Simulation summary

Ga2PAs (Cm) by GFN1-xTB (tight binding) → average volume per atom 23.2 Å3/atom
Fe (Fm-3m) by DFT (PBE) (remark: doubtful) → average volume per atom 10.4 Å3/atom [measured: Fe (Im-3m): volume 11.70 Å³/atom (8 K, diffraction)]